Simulation summary

Formula, Symmetry, Case, Method, Calculated band gap [eV], experimental value
KLaZr2O6, "I-42m, No. 121", -, HSE06@PBE, 5.64, -
Mg3ZnO4, "P4/nmm, No. 129", "(100)-oriented surface, 7.5 Å thick", PBEsol+D3(BJ), 1.09, -
La3PAs2, "Immm, No. 71", "(001)-oriented surface, 19.3 Å thick", HSEsol, 0.00, -
Y2Rh2Au, "P4/mbm, No. 127", "(101)-oriented surface, 10.1 Å thick", DFT (PBEsol), 0.00, -
MgHfPd2, "Cmmm, No. 65", -, hybrid DFT (HSE06), 0.00, -
Mg2SnO4, Cmc21, -, hybrid DFT (HSE06), 4.33, -
IrCuS3, "C2/m, No. 12", -, PBEsol+DMFT, 0.00, -
CsScGeBr6, "P312, No. 149", "(11-20)-oriented surface, 10.5 Å thick", hybrid DFT (HSE06), 3.89, -
ZrTi3Pd12, "P-3m1, No. 164", -, DFT (PBEsol), 0.00, -
FePtCo2Mn8, "Pm, No. 6", -, DFT-LDA, 0.00, -
AlIn5Ga2Te4Se4, "Pm, No. 6", -, HSE06+D3, 0.81, -
MgPd3P, -, "(010) slab, film thickness ~8 Å, plane indexed on the ordered lattice, Hg replacing the outermost Mg atoms", hybrid DFT (HSE06), 0.00, -
VRh5, "Cmmm, No. 65", -, hybrid DFT (HSE06), 0.00, -
SrNi2ZnF8, "Cmmm, No. 65", -, HSEsol, 5.63, -
Ir2CoZn, -, "(110) slab, t ≈ 8 Å, outermost Co atoms replaced with Fe", PBEsol+DMFT, 0.00, -
Ta2Ti5WMo4, "I4/mmm, No. 139", -, DFT-LDA, 0.00, -
RhCo3, "Pm-3m, No. 221", "(311)-oriented surface, 6.5 Å thick", hybrid DFT (HSE06), 0.00, -
Ba4AlInSn2As2, Pm, -, hybrid DFT (HSE06), 0.38, -
Ga2SeTe2, "Cm, No. 8", -, MVS, 1.96, "Ga2SeTe2 (defect zincblende with ordered vacancy planes, F-43m): band gap = 1.22 eV (optical transmission and reflectance)"
YFe4Sn6, I-42m, "(001) surface, 9.4 Å film", DFT (PBEsol), 0.00, -
Co2Al3, "R-3m, No. 166", "(10-11)-oriented surface, 7.1 Å thick", DFT (r2SCAN), 0.00, -
Ti4Ta4W3, "C2/m, No. 12", -, GAM, 0.00, -
InSbO2, "R-3m, No. 166", -, hybrid DFT (HSE06), 0.00, -
Hf4AuZnN2, "P-6m2, No. 187", "(11-20)-oriented surface, 8.0 Å thick", hybrid DFT (HSE06), 0.00, -